Computed values

[revPBE] Bi2In3Ag3 (Pm), -2% biaxial strain in the (001) plane: calculated energy gap = 0.0 eV
[PBE] ZnSiO3 (R32): electron effective mass m* = 0.32 m_0
[r²SCAN] CsCl-type ZnLa (Pm-3m) (remark: without LO-TO splitting): highest Γ-point phonon frequency = 116 cm⁻¹
[PBE] Cd2Pt2RuCr (R3m) (remark: doubtful): DOS near EF (about ±0.2 eV) = 0.728 states/eV per atom, spin polarization near the Fermi level = 27.55 %, max. atomic spin moment ms = 3.388 Bohr magnetons
[PBE] NiSi2 (Fm-3m): average volume per atom = 13 Å3/atom; vs experiment: volume 13.17 Å³/atom (diffraction)
[r²SCAN] MoTaN2 (P63/mmc), +0.75% biaxial strain in the (10-10) plane: lattice parameter c = 11.57 Å, ρ = 11.99 g/cm³, average distance from each atom to its closest neighbor = 2.200 Å, distance from molybdenum to the closest atom in its first coordination shell = 2.228 Å, longest Mo bond length in the first coordination shell = 2.233 Å, lattice strain perpendicular to the (10-10) planes = -0.425 %
[rev-vdW-DF2] Si5C7 (Amm2), at 0.5 GPa: calculated energy gap = 0.0 eV
[PBE+U] Ti3HfO8 (Cmmm), -3% biaxial strain in the (100) plane: electron effective mass m* = 0.78 m_0
[r²SCAN] Ni7Pd (Fm-3m): DOS near EF (about ±0.2 eV) = 1.191 states/eV per atom, spin polarization near the Fermi level = -78.02 %, G_VRH = 97.29 GPa, aggregate Young's modulus Y (VRH) = 250.8 GPa, elastic constant C11 = 283.8 GPa, elastic constant C12 = 155.5 GPa
[PET-MAD-S 1.6 (machine-learned potential)] Pb2ZnS2Se (P3m1): average volume per atom = 24 Å3/atom
[vdW-DF] GeSi2 (C2/m): calculated min. direct gap = 0.742 eV
[HSE06@PBE] Mg4NSbCl2 (I-4m2): calculated energy gap = 1.3 eV
[rev-vdW-DF2] GeSc2Te4, sheet, -2.4% biaxial strain in its plane: calculated energy gap = 0.0 eV
[PBEsol] Ta2O5 (Pmm2): average volume per atom = 12 Å3/atom; vs experiment: Ta2O5 (Pmmm): volume 12.73 Å³/atom (diffraction)
[GLLB-SC] NaCl-type SrSe, +1% biaxial strain in the (001) plane: calculated energy gap = 4.3 eV; vs experiment: unstrained SrSe (NaCl type, Fm-3m): band gap 3.81 eV (single crystal, 2 K, indirect, X conduction band to Gamma valence band)
[HSE06@PBE] α-TeO2 (P41212), -2.4% uniaxial strain along [110]: calculated min. direct gap = 4.156 eV; vs experiment: unstrained TeO2 (alpha-TeO2 (paratellurite), P41212): smallest direct gap 3.79 eV (powder, diffuse reflectance spectroscopy)
[GFN1-xTB (tight binding)] wurtzite InN, +3% uniaxial strain along [0001]: average volume per atom = 18 Å3/atom; vs experiment: unstrained InN (P63mc): volume 15.39 Å³/atom (diffraction)
[PBEsol] PbCdCs2Br6 (Fm-3m): electron effective mass m* = 0.26 m_0
[AM05] LiNiP2O7 (C2), +1.6% biaxial strain in the (100) plane: DOS near EF (about ±0.4 eV) = 0.369 states/eV per atom, spin polarization near the Fermi level = -1.48 %, max. atomic spin moment ms = 0.858 Bohr magnetons
[PBE] Ti2SiGe (Pmmm): average volume per atom = 15 Å3/atom
[WC] wurtzite AlN (P63mc): calculated energy gap = 4.0 eV; vs experiment: band gap 5.9 eV (hexagonal, 293 K)
[LDA] Mo7W (P2/m): DOS near EF (about ±0.2 eV) = 0.636 states/eV per atom
[PET-OMAD-S+D3(BJ) (machine-learned potential)] MoWS4 (Cm), -3.6% biaxial strain in the (100) plane: average volume per atom = 15 Å3/atom
[PET-OMat-S (machine-learned potential)] SnSi3O8 (C2/m), +2% biaxial strain in the (010) plane: average volume per atom = 9 Å3/atom